Calculated properties

Formula; Symmetry; Theory; Remark; Result; experimental value
ZnGeO3 ilmenite; -; HSE06; -; "computed direct gap Eg^dir 4.33 eV; bandgap calculated with spin–orbit coupling (SOC) 4.14 eV"; -
double perovskite Ba2ScNbO6; No. 225; HSE06; -; computed direct gap Eg^dir 4.23 eV; -
monoclinic BiBO3; No. 14; HSE06; -; computed direct gap Eg^dir 4.43 eV; -
Ge5Te6; R-3; HSE06; -; computed direct gap Eg^dir 0.99 eV; -
α-Bi2O2(SeO3); No. 39; HSE06; -; computed direct gap Eg^dir 4.23 eV; -
tetragonal AgAl3As2Te2; No. 115; HSEsol; -; "computed direct gap Eg^dir 1.55 eV; bandgap calculated with spin–orbit coupling (SOC) 1.38 eV; ρ 4.75 g/cc; energy above the lowest-energy combination of other phases 31 meV/atom"; -
monoclinic Ca2WO5; No. 14; HSE06; -; "computed direct gap Eg^dir 4.22 eV; bandgap calculated with spin–orbit coupling (SOC) 4.16 eV"; -
Hf3SiO8; P-43m; HSE06; -; "computed direct gap Eg^dir 6.07 eV; bandgap calculated with spin–orbit coupling (SOC) 6.03 eV"; -
chalcopyrite CdGeAs2; No. 122; HSE06+D3; -; "computed direct gap Eg^dir 0.71 eV; bandgap calculated with spin–orbit coupling (SOC) 0.65 eV; ρ 5.74 g/cc; energy above the lowest-energy combination of other phases -11 meV/atom"; band gap = 0.57 eV, band gap = 0.53 eV, density = 5.6 g/cm³ (chalcopyrite, 298 K, crystalline)
Mn4H7; P21/m; HSE06; -; computed direct gap Eg^dir 2.23 eV; -
orthorhombic HfSnO4; No. 65; HSE06; -; "computed direct gap Eg^dir 4.15 eV; ρ 8.11 g/cc"; -
CaHfS3; Pnma; HSE06; -; computed direct gap Eg^dir 2.34 eV; -
perovskite LaInO3; -; HSE06; -; computed direct gap Eg^dir 4.39 eV; -
brannerite-type ZnV2O6; -; HSE06; -; computed direct gap Eg^dir 3.82 eV; smallest direct gap = 2.6 eV (powder, diffuse reflectance)
triclinic Ga2AlAsSe3; No. 1; HSE06; -; computed direct gap Eg^dir 2.02 eV; -
rhombohedral Zn2In2S5; No. 160; HSE06; -; computed direct gap Eg^dir 0.81 eV; band gap = 2.5 eV (IIIa, 300 K, direct, E perpendicular to c, reflection)
tetragonal CeCd(PO4)2; No. 119; HSE06; -; "computed direct gap Eg^dir 3.20 eV; bandgap calculated with spin–orbit coupling (SOC) 3.00 eV"; -
tetragonal KAg2SbS4; No. 121; HSE06; -; computed direct gap Eg^dir 2.07 eV; -
orthorhombic DyAlO3; -; HSE06; 4f levels left out; computed direct gap Eg^dir 7.47 eV; -
triclinic CdGe2O5; No. 2; HSE06; -; computed direct gap Eg^dir 3.86 eV; -
BiZn2VO6; P-1; HSE06; -; computed direct gap Eg^dir 4.07 eV; band gap = 2.4 eV (powder, diffuse reflectance)
monoclinic Sr5Ga6O14; No. 14; HSE06; -; computed direct gap Eg^dir 4.76 eV; -
orthorhombic CaAg2SiSe4; No. 23; HSE06; -; computed direct gap Eg^dir 1.31 eV; -
tetragonal LuOBr; No. 129; rev-vdW-DF2; -; computed direct gap Eg^dir 4.08 eV; -